Simulation summary

compound & symmetry & system & functional & remark & result & lab value \\
\hline
intermetallic Ta₂CrRu & P4/mmm, No. 123 & - & BLYP & - & volume 15.9 Å³/atom & - \\
FeB-type TiB & - & - & r²SCAN & - & phonon-limited resistivity at 300 K 16.0 μΩ cm & resistivity 40 μΩ cm (293 K) \\
HgCd₆SeTe₆ & R3m, No. 160 & - & GGA-PBEsol & - & lowest optical phonon at the zone centre (negative if imaginary) 15.22 cm⁻¹; mean lattice thermal conductivity at 300 K 2.237 W/(m K); lattice thermal conductivity across the c axis at 300 K 2.362 W/(m K); lattice thermal conductivity along the c axis at 300 K 1.988 W/(m K); mean lattice thermal conductivity at 300 K with a single isotope of each element 2.259 W/(m K) & - \\
rubidium potassium thallium chloride (Rb₂KTlCl₄) & P2/m, No. 10 & - & HSE & - & calculated band gap 5.09 eV & - \\
intermetallic LaAu₂Ag₂ & I4/mmm, No. 139 & - & PBEsol+SOC & - & density of states within about 0.2 eV of the Fermi level 0.439 states/eV per atom & - \\
intermetallic ScAgCuIn & F4̄3m, No. 216 & +1% isotropic strain within the (001) plane & GGA-PBEsol & - & volume 17.4 Å³/atom & - \\
Sc₂Tl₂SSe₃ & P3m1, No. 156 & - & r²SCAN & - & volume 25.4 Å³/atom & - \\
barium zirconium titanium oxide (Ba₂ZrTiO₆) & Fm3̄m, No. 225 & [111] axis strained by +1.5%, remaining dimensions unchanged & TM & - & energy relative to the unstrained cell 2.674 meV/atom; uniaxial stress, positive in tension 4.398 GPa & - \\
Au2BrI & P42cm & - & r2SCAN+D3(BJ) & - & lowest optical phonon at the zone centre (negative if imaginary) 19.35 cm⁻¹ & - \\
Al₃BN₂As₂ & P3m1, No. 156 & - & HISS & without LO-TO splitting & top optical phonon 932 cm-1 & - \\
palladium gallium boride (Pd₃Ga₂B) & Pmm2, No. 25 & - & PET-OMat-S (machine-learned potential) & - & energy of formation -0.31 eV/atom & - \\
C15 ZrCo₂ & - & - & vdW-DF-cx & - & volume 13.2 Å³/atom & volume 13.89 Å³/atom (diffraction) \\
Sc₃VO₄Br₄ & Fmm2, No. 42 & at a pressure of 1.5 GPa & CHGNet 0.3.0+D3(BJ) (machine-learned potential) & without LO-TO splitting & top optical phonon 576 cm-1 & - \\
LaPbO₂Br & I4mm, No. 107 & (001) in-plane biaxial strain of +2%, no out-of-plane cell relaxation & r2SCANh & - & calculated smallest direct gap 4.128 eV & - \\
Ca2LaNbO6 & R3 & -2% biaxial strain in the (0001) plane & r²SCAN & - & static permittivity 19.8 & unstrained Ca(La0.5Nb0.5)O3 (alloy, perovskite, P21/c): static permittivity 23 (ceramic, microwave frequency) \\
intermetallic TaIr₂Ni & P4/mmm, No. 123 & - & GGA-PBEsol & without LO-TO splitting & top optical phonon 218 cm-1 & - \\
L12 Pt₃Sn & - & - & rVV10 & - & volume 17.4 Å³/atom & volume 16.00 Å³/atom (diffraction) \\
magnesium aluminum indium selenide (Mg₂Al₃InSe₈) & R3̄m, No. 166 & - & r²SCAN & - & mean electronic relative permittivity 6.330; long-wavelength refractive index (mean over directions) 2.516 & - \\
Si₂Sb₂TeSe₅ & P1, No. 1 & at a pressure of 1 GPa & HSE06+D3(BJ) & - & calculated smallest direct gap 0.781 eV & - \\
TiCoIrAl & Pmmm & - & OFR2 & - & energy of formation -0.76 eV/atom & - \\
Bi₄SSeTe₄ & Cm, No. 8 & - & PBEsol+D3(BJ) & - & mean electron mass 0.10 m_e & - \\
cubic BaFeO3 & Pm-3m & - & GGA-PBEsol & without LO-TO splitting & top optical phonon 449 cm-1 & - \\
intermetallic Au₅Sn & R32, No. 155 & - & GGA-PBEsol & - & energy of formation -0.06 eV/atom & formation enthalpy -34.8 kJ/mol (ζ′, hcp) \\
In₄As₂PSb & I4̄, No. 82 & - & HSE & - & volume 29.2 Å³/atom & - \\